{"compound": "LuHfCo2", "space_group": "Fm-3m, cubic", "method": "r²SCAN", "E_f [eV atom⁻¹]": -0.30}
{"compound": "LiVSe2", "space_group": "P6_3/mmc, hexagonal", "method": "r2SCAN+rVV10", "density ρ [g/cm3]": 5.11, "energy above the convex hull of competing phases [meV/atom]": 45, "cohesive energy of the solid [eV atom⁻¹]": 4.11}
{"compound": "B1 hafnium nitride", "system": "compare: structure", "method": "GGA-PBEsol", "V0 (PBEsol) [Å³/atom]": 11.40, "energy of formation ΔEf (GGA-PBEsol) [eV atom⁻¹]": -1.875, "lab value": "volume = 11.53 Å³/atom (diffraction), formation enthalpy = -373.6 kJ/mol (298 K, Kubaschewski thermochemical tables)"}
{"compound": "NaPa2As3 (0001)", "space_group": "P-3m1, trigonal", "method": "GGA-PBE", "specific surface energy [J/m2]": 0.43}
{"compound": "La5Tl3 (1 0 1)", "space_group": "I4/mcm, tetragonal", "method": "GGA-PBE", "specific surface energy [J/m2]": 0.72}
{"compound": "β-gallium(II) sulfide", "method": "r2SCAN+rVV10", "V/N [Å³/atom]": 21.6, "lab value": "volume = 21.57 Å³/atom (diffraction)"}
{"compound": "CsKMg2Cl6", "space_group": "P-6m2", "method": "r2SCAN+rVV10", "density ρ [g/cm3]": 2.74, "energy above the convex hull of competing phases [meV/atom]": 22, "cohesive energy of the solid [eV atom⁻¹]": 3.62}
{"compound": "TlSn2Br5", "space_group": "I4/mcm, tetragonal", "method": "r2SCAN+rVV10", "density ρ [g/cm3]": 5.70, "energy above the convex hull of competing phases [meV/atom]": -17, "cohesive energy of the solid [eV atom⁻¹]": 2.97}
{"compound": "SrRuS2", "space_group": "R-3m, rhombohedral", "method": "r²SCAN", "density ρ [g/cm3]": 5.56, "energy above the convex hull of competing phases [meV/atom]": 259, "cohesive energy of the solid [eV atom⁻¹]": 4.74}
{"compound": "Ge grown at 900 °C and doped with Ga to 10^19.7 cm⁻³", "method": "HSE (25% exact exchange in Si, 33% in Ge)", "thermal ionisation energy of the acceptor [eV]": 0.00983}
{"compound": "Cs3SrSnCl7 (1 1 0)", "space_group": "I4mm, tetragonal", "method": "r2SCAN+rVV10", "specific surface energy [J/m2]": 0.21}
{"compound": "lithium tungstate", "space_group": "I-42d, tetragonal", "method": "HSE06", "calculated min. direct gap [eV]": 6.55}
{"compound": "Sc5Sn4O8F7", "space_group": "C2/m, monoclinic", "method": "r2SCAN+rVV10", "density ρ [g/cm3]": 4.08, "energy above the convex hull of competing phases [meV/atom]": 116, "cohesive energy of the solid [eV atom⁻¹]": 5.82}
{"compound": "Pb5Sn4Te10", "space_group": "C2/m", "system": "(20-3) surface", "method": "r²SCAN", "workfunction [eV]": 4.54}
{"compound": "three-coordinate F in the HfO2 layer of a HfO2 (2 nm)/SiO2 (1.205 nm) gate stack with an interface dipole of +0.4 V", "method": "HSE06 trap levels in multiphonon rate equations with Poisson's equation", "log10 threshold voltage drift (mV)": -0.817}
{"compound": "Pd3AuH2", "space_group": "Cmmm, orthorhombic", "method": "r2SCAN+rVV10", "V/N [Å³/atom]": 11.1}
{"compound": "Ra5Sc4O11", "space_group": "Cc, monoclinic", "method": "r²SCAN", "magnetic moment [μB per atom]": 0.00}
{"compound": "MgScAlO4", "space_group": "R3m", "method": "HSE06", "calculated min. direct gap [eV]": 6.12}
{"compound": "radium telluride", "space_group": "Fm-3m, cubic", "method": "r2SCAN+rVV10", "magnetic moment [μB per atom]": 0.00}
{"compound": "Hg2CrO5", "space_group": "C2/m, monoclinic", "method": "r²SCAN", "E_f [eV atom⁻¹]": -1.09}
{"compound": "Sc3Re (1 1 1)", "space_group": "Fm-3m, cubic", "method": "GGA-PBE", "remark": "perhaps lowered by a distortion", "specific surface energy [J/m2]": 0.96}
{"compound": "BaLu4Rh5", "space_group": "P4/mmm, tetragonal", "method": "GGA-PBE", "E_f [eV atom⁻¹]": -0.73}
{"compound": "HgInGaS4 (1 0 0)", "space_group": "I-4, tetragonal", "method": "r²SCAN", "ionisation potential from a semi-local functional [eV]": 7.09, "semilocal EA [eV]": 5.31}
{"compound": "CsPt2Zn", "space_group": "P63/mmc", "method": "GGA-PBE", "V/N [Å³/atom]": 28.9}